Calculated properties

Cd3SSeTe [P1] (Cm order with 71% unlike pairs) was studied in PET-OMat-S (machine-learned potential), where its atomic volume equals 30.6 Å^3/atom.
ordered Cd0.5Zn0.5S [P-4m2, No. 115] was studied in PBE, where its lowest zone-center optical phonon frequency (negative if imaginary) equals 69.88 cm-1, its mean clamped-ion dielectric constant equals 6.117 and its directionally averaged long-wavelength refractive index equals 2.473.
diamond-cubic germanium was studied in r2SCAN, where its atomic volume equals 22.9 Å^3/atom. Experiment gives it a volume of 22.64 Å³/atom (298 K, diffraction).
CuAu-I ordered InGaAs2 [P-4m2] was studied in PET-MAD-S 1.6 (machine-learned potential), where its heat of formation equals -0.39 eV per atom.
Within r2SCAN, TiMoN [I-4m2, No. 119] (-0.8% isotropic strain within the (001) plane) is found to have a unit-cell parameter a of 4.212 Å, a lattice constant c of 8.007 Å, a theoretical density of 7.380 g/cm³, an avg. NN distance r_NN of 2.103 Å, a shortest Mo–X distance (X in the first shell) of 2.102 Å and a maximum first-shell Mo–neighbour separation r_max of 2.108 Å.
Within CHGNet 0.3.0 (machine-learned potential), hcp nickel [P6_3/mmc, No. 194] (-0.8% isotropic strain within the (11-20) plane) is found to have a strain energy E_s of 1.550 meV per atom and a mean in-plane normal stress in the tension-positive convention of -2.821 GPa.
Within PBE, Y2Ga2AlInN6 [P1, No. 1] ((001)-plane biaxial strain: +1.6%, cell clamped out of plane) is found to have a calculated energy gap of 1.93 eV.
Au2P3 [C2/m, No. 12] was studied in PET-OMat-S (machine-learned potential), where its atomic volume equals 19.4 Å^3/atom. When it is measured, the volume is 18.77 Å³/atom (diffraction).
Within PBEsol, cadmium metastannate (CdSnO3) [R32, No. 155] (under uniaxial strain of +2.25% in the [1-100] direction) is found to have an electron band mass of 0.15 m_0.
Within PBEsol, barium chloride (BaCl2) [Pnma, No. 62] (-3.6% isotropic strain within the (001) plane) is found to have a unit-cell parameter a of 7.482 Å, a unit-cell edge length b of 4.507 Å, a lattice constant c of 9.637 Å, a theoretical density of 4.256 g/cm³, an avg. NN distance r_NN of 3.055 Å and a shortest Ba–X distance (X in the first shell) of 3.019 Å. Measurements on BaCl2 (Pnma) find a = 7.878, b = 4.731, c = 9.415 Å (diffraction, on the paper's own axes). Measurements on unstrained BaCl2 (Pnma) find a density of 3.89 g/cm³ (298 K).
Mn6AuGaC2 [P4/mmm, No. 123] (-0.5% isotropic strain within the (100) plane) was studied in optB88-vdW, where its calculated energy gap equals 0.00 eV.
RbLuSe2 [R-3m, No. 166] (under uniaxial strain of -1.5% in the [0001] direction) was studied in PBE, where its average Poisson strain equals 0.346 %.